## Pb2O3 in P21/c, No. 14, (001) slab, 14.4 Å thick layer
HISS results
calculated smallest direct gap: 2.445 eV

## ordered Sr0.2Ca0.8S in C2/m, No. 12, (010) slab, 8.1 Å thick layer
HSE06 results
calculated smallest direct gap: 3.271 eV

## Cd2OS in I-42d, (110) surface, 5.8 Å film
HSE06 results
calculated smallest direct gap: 2.363 eV

## MgSrGe in Pnma, No. 62, (001) slab, 12.7 Å thick layer
HSE06 results
calculated smallest direct gap: 0.242 eV

## ordered In0.6Al0.4Sb in Imm2, No. 44, (100) slab, 4.5 Å thick layer
PBEsol results
calculated smallest direct gap: 1.276 eV

## AlSCl in P3m1, No. 156, nanosheet, N = 2 layers
HSE06+D3 results
calculated smallest direct gap: 3.627 eV

## CsBr, (10-10)-oriented slab, approx. thickness 13 Å, Tl instead of the outermost Cs
HSEsol results
calculated smallest direct gap: 4.537 eV

## Cs2SiH6 in Fm-3m, No. 225, (110) slab, 11.8 Å thick layer
HSE06 results
calculated smallest direct gap: 3.292 eV

## Mg2RaS3 in Immm, No. 71, (010) slab, 7.8 Å thick layer
HSE06 results
calculated smallest direct gap: 2.859 eV

## BiAgOSe in P4/nmm, No. 129, (101) slab, 11.0 Å thick layer
HSEsol+SOC results
calculated smallest direct gap: 0.795 eV

## Na3Tl2Br5 in C2/m, (100) surface, 12.6 Å film
HSE06 results
calculated smallest direct gap: 4.340 eV

## CdAgNaSe2 in P3m1, No. 156, (11-20) slab, 6.5 Å thick layer
rMS-RPBEl results
calculated smallest direct gap: 1.918 eV

## In3ScS6 in P21/m, No. 11, (010) slab, 5.7 Å thick layer
r2SCAN results
calculated smallest direct gap: 1.511 eV

## PbCO2Cl in C2/m, No. 12, (110) slab, 16.6 Å thick layer
r2SCAN results
calculated smallest direct gap: 3.496 eV

## PtSrO3 in Cmcm, No. 63, (110) slab, 6.1 Å thick layer
r2SCAN results
remark: doubtful: the gap is so narrow that the bands may be crossed or inverted
calculated smallest direct gap: 0.281 eV

## BaSiSe3 in C2/m, No. 12, (001) slab, 21.3 Å thick layer
r2SCAN results
calculated smallest direct gap: 2.661 eV

## ScBN2 in C2/m, (001) surface, 14.6 Å film
r2SCAN results
remark: doubtful: the gap is so narrow that the bands may be crossed or inverted
calculated smallest direct gap: 0.123 eV

## VLiRb2S4 in Fddd, No. 70, (010) slab, 13.0 Å thick layer
HSE06 results
calculated smallest direct gap: 2.292 eV

## Cs3F2Cl in P-3m1, No. 164, (10-10) slab, 11.4 Å thick layer
HISS results
calculated smallest direct gap: 5.928 eV

## Zn3CdSe3Te in P3m1, No. 156, (11-20) slab, 8.2 Å thick layer
HSE06 results
calculated smallest direct gap: 2.508 eV

## SiSbTe3 in R-3, sheet, 2 layers
r2SCAN+D3(BJ) results
calculated smallest direct gap: 1.252 eV
experiment: bulk SiSbTe3 (R-3): band gap = 0.6 eV (powder, optical absorption edge)

## In5P3As2 in C2
HSE06 results
calculated smallest direct gap: 0.961 eV
hole mass (harmonic mean over directions): 0.136 m_e
experiment: In5P3As2 (alloy, F-43m): band gap = 0.93 eV (film, 4 K, photoluminescence)

## PtCaH4 in Immm, No. 71, (100) slab, 11.6 Å thick layer
HSE06 results
calculated smallest direct gap: 2.277 eV

## ScBiSe3 in P21/m, (010) surface, 3.9 Å film
HSEsol results
calculated smallest direct gap: 2.543 eV